Calculated properties

Calculations on ordered Ba₀.₅Ca₀.₅ZrO₃ (Fm3̄m) with rigid-ion Morse (force field) yield a bulk modulus B0 of 183 GPa. Calculations on ordered In₀.₅Al₀.₅N (P4̄m2) (on the lattice of GaAlN2) with PET-MAD-S 1.6 (machine-learned potential) yield a bulk modulus B0 of 318 GPa. Calculations on Co1 Pb5 Y1 (P4/mmm) with PET-OMat-S (machine-learned potential) yield a bulk modulus B0 of 50 GPa. With DFT-PBE, we obtain for N1 Sc3 Y1 (Pm3̄m) a bulk modulus B0 of 76 GPa. With DFT (LDA), we obtain for C1 O4 Si1 (F4̄3m) a bulk modulus B0 of 187 GPa. With PET-OMat-S (machine-learned potential), we obtain for P1 Sb1 Sn1 Zn1 (Pmm2) a bulk modulus B0 of 49 GPa. Calculations on pyrite iridium oxide with vdW-DF-C09 yield a bulk modulus B0 of 333 GPa. Calculations on Ta2Nb3C5 (Immm) with MACE-MPA-0 (machine-learned potential) yield a bulk modulus B0 of 356 GPa. Calculations on wurtzite gallium antimonide (P6₃mc) with MACE-MPA-0 (machine-learned potential) yield a bulk modulus B0 of 50 GPa. Experimentally, GaSb (F-43m) has a bulk modulus of 57 GPa. Calculations on Mg2Pb2As3P (R3m) with PET-MAD-S 1.6 (machine-learned potential) yield a bulk modulus B0 of 45 GPa. Calculations on Al1 As2 Ga5 P4 (Cm) with DFT-PBEsol yield a bulk modulus B0 of 80 GPa. With rigid-ion Morse (force field), we obtain for alpha-quartz SiO2 (P3221) a bulk modulus B0 of 38 GPa. When it is measured, the bulk modulus is 36.5 GPa (quartz, isotropic polycrystalline average). With SevenNet-l3i5 (machine-learned potential), we obtain for S2 Sn1 Ta1 Te2 (Imm2) (remark: doubtful: it relaxed to a cell whose proportions differ from the given one's by over 8%) a bulk modulus B0 of 8 GPa. With SevenNet-l3i5 (machine-learned potential), we obtain for Al1 N5 Y4 (R3̄m) a bulk modulus B0 of 167 GPa. With MACE-MPA-0 (machine-learned potential), we obtain for spinel Sn₂SiN₄ a bulk modulus B0 of 196 GPa. With MACE-MPA-0 (machine-learned potential), we obtain for NaLiNi4O6 (P-3m1) a bulk modulus B0 of 135 GPa. With CHGNet 0.3.0 (machine-learned potential), we obtain for rhodium a bulk modulus B0 of 227 GPa. Measurements on it find a bulk modulus of 271 GPa (fcc). With DFT-PBEsol, we obtain for C1 Pb1 Sc3 (Pm3̄m) a bulk modulus B0 of 106 GPa. With PET-MAD-S 1.6 (machine-learned potential), we obtain for NaMgAs (P4/nmm) a bulk modulus B0 of 37 GPa. Calculations on C4 Nb2 Ta1 W1 (R3m) with PET-OMAD-S (machine-learned potential) yield a bulk modulus B0 of 300 GPa. With DFT-PBE, we obtain for Al4AsPSb2 (Pm) a bulk modulus B0 of 60 GPa. With PET-OMat-S (machine-learned potential), we obtain for Ag1 Co6 Ni1 (P6̄m2) a bulk modulus B0 of 170 GPa. Calculations on Ag1 As1 Hg1 Te3 (Cc) with SevenNet-l3i5 (machine-learned potential) yield a bulk modulus B0 of 17 GPa. With PET-OMat-S (machine-learned potential), we obtain for GaBNAs (R3m) a bulk modulus B0 of 129 GPa. Calculations on PtCoNi2 (R3m) with EAM (force field) yield a bulk modulus B0 of 180 GPa. With PET-MAD-S 1.6 (machine-learned potential), we obtain for Pd4Al3Sn (R3) a bulk modulus B0 of 139 GPa. Calculations on cubic lead titanate with DFT-PBEsol yield a bulk modulus B0 of 190 GPa. As measured, PbTiO3 (P4mm) has a bulk modulus of 81.56 GPa. With MACE-MPA-0 (machine-learned potential), we obtain for ordered Nb₀.₂₅Ta₀.₇₅Co₂ (P3m1) a bulk modulus B0 of 219 GPa. Calculations on iridium with GFN1-xTB (tight binding) yield a bulk modulus B0 of 213 GPa. Experimentally, it has a bulk modulus of 341 GPa (fcc, 300 K, neon pressure medium, to 70 GPa, XRD compression). Calculations on Ba1 Cu1 H3 (Pm3̄m) with SevenNet-0 (machine-learned potential) yield a bulk modulus B0 of 60 GPa. With PET-OMat-S (machine-learned potential), we obtain for ZrCr2MoN4 (P3m1) (remark: not the ground state) a bulk modulus B0 of 231 GPa. With PET-OMat-S (machine-learned potential), we obtain for magnesium germanium nitride (P3m1) a bulk modulus B0 of 126 GPa.